- kesterite CZTSe, +0.5% (100) biaxial strain: HSE06 computed min. direct gap 0.900 eV, strain energy E_s 0.207 meV atom⁻¹, half-trace of the in-plane stress tensor (compression negative) 0.353 GPa [measured: unstrained Cu2ZnSnSe4 (tetragonal (kesterite or stannite), I-4): band gap 0.93 eV (300 K, spectroscopic ellipsometry)]
- potassium rubidium beryllium phosphide K3RbBeP2 [R3m, #160]: r²SCAN+D3(BJ)-ATM maximum zone-centre vibrational frequency of the computational cell 877.5 1/cm, alloy formation enthalpy from the R-3m parent compounds Rb4BeP2 and K4BeP2 6.219 meV atom⁻¹